DFT results

[HSE] IrFeYSi2(100) surface (space group I-4m2, tetragonal), film 4.0 angstroms in thickness: vacuum work function = 4.0 eV
[HSE] Cu3Pt2(001) surface (space group P42/m, tetragonal), film 7.6 angstroms in thickness (remark: doubtful: it includes the strain energy of another functional's geometry): specific surface energy = 1.7 J/m^2
[r2SCAN+SOC] Sn6Au2NiPd6 (space group P3m1, trigonal): electronic density of states near the Fermi level (within about 0.4 eV) = 0.374 states/eV per atom
[r2SCAN+D3(BJ)] TiAl2Cl8 (space group C2/c), Nb substituting for Ti, 1 in 4: unit-cell edge length a = 17.02 angstrom, unit-cell edge length b = 7.524 angstrom, c-axis length = 11.78 angstrom, average nearest-neighbor distance at the 6-coordinate dopant site = 2.591 angstrom, change in cell volume per atom = 0.163 %
[HSE] chalcopyrite GaAgSe2 (space group I-42d, tetragonal), substitutional copper impurity at the gallium site, on 1 of 8 sublattice sites (remark: doubtful): calculated largest energy gap near the Fermi level = 1.209 eV, net μ_spin per cell = 0.250 μ_B, maximum spin magnetic moment on a single atom = 0.067 μ_B; vs observed: undoped GaAgSe2 (I-42d): band gap 1.76 eV (single crystal, 295 K, optical absorption edge)
[WC] Sc3P2(010) surface (space group Pnma, orthorhombic), film 3.7 angstroms in thickness: electronic density of states near the Fermi level (within about 0.2 eV) = 1.710 states/eV per atom
[WC] Hg2CuBSe4 (space group C2, monoclinic): calculated band gap = 0.0 eV
[r²SCAN] Ni3CoFe4B4 (space group Amm2, orthorhombic): magnetic moment = 0.9 Bohr magnetons per atom
[r²SCAN] Ga2InP2Sb(010) surface (space group Imm2, orthorhombic), film 8.2 angstroms in thickness: EA = 4.0 eV
[HSE] Ga4Pt3IrLa2 (space group P-4m2, tetragonal): electronic density of states near the Fermi level (within about 0.4 eV) = 0.462 states/eV per atom
[r²SCAN] ZrIrP (space group P-62m), (10-10) surface, 16.6 Å film: vacuum work function = 3.3 eV
[GGA-PBEsol] CoScCs2Br6(10-10) surface (space group P-3m1, trigonal), film 19.7 angstroms in thickness: EA = 2.4 eV
[GGA-PBEsol] YVO3 (space group Pnma), Br substituting for O (4-fold site), 1 in 24: electronic density of states near the Fermi level (within about 0.4 eV) = 0.456 states/eV per atom, spin polarisation of the electronic states near the Fermi level = 96.73 %, net μ_spin per cell = 17 μ_B, maximum spin magnetic moment on a single atom = 1.608 μ_B
[HSE] AlNb4C2 (space group Cmcm, orthorhombic), substitutional indium impurity at the aluminum site, on 1 of 4 sublattice sites: electronic density of states near the Fermi level (within about 0.4 eV) = 0.341 states/eV per atom
[r²SCAN] ordered Mg2.5Zn0.5Ag2(110) surface (space group P4/mmm, tetragonal), film 9.4 angstroms in thickness: specific surface energy = 0.9 J/m^2
[optB86b-vdW] SnHfO4 (space group Pmmm, orthorhombic), neutral tin vacancy (site 2 of 2), 24-atom host supercell: net μ_spin per cell = 3.961 μ_B, maximum spin magnetic moment on a single atom = 0.513 μ_B
[PBEsol+D3(BJ)+SOC] WSTe (space group R3m, rhombohedral), 2D slab, thickness 1 layer: cleavage energy = 1.0 J/m^2
[MVS] Mo2ZrO8 (space group P-3m1, trigonal), substitutional copper impurity at the molybdenum site, Cu doping level: 25%: net μ_spin per cell = 5.005 μ_B, maximum spin magnetic moment on a single atom = 1.190 μ_B
[HSE] HgCuF5 (space group P-1, triclinic), substitutional indium impurity at the mercury site, on 1 of 4 sublattice sites (remark: doubtful): calculated largest energy gap near the Fermi level = 1.924 eV
[r2SCAN+SOC] Ag2GaAl6 (space group C2/m): E_f = 0.1 eV/atom
[WC] PdNiCu2 (space group R-3m), (10-10) surface, 6.7 Å film: vacuum work function = 4.8 eV
[r²SCAN] MnB2 (space group P6/mmm), Al substituting for B, 1 in 16 (remark: doubtful): energy of substitution = 3.6 eV
[HSE] Ga5In3As7Sb (space group P1, triclinic), substitutional aluminum impurity at the gallium site (site 2 of 5), on 1 of 10 sublattice sites: calculated largest energy gap near the Fermi level = 0.314 eV, calculated electronic gap between occupied and empty levels = 0.314 eV
[MS0] Hf2TaS4Se2 (space group Cm, monoclinic) (remark: doubtful: it includes the strain energy of another functional's geometry): E_f = -1.2 eV/atom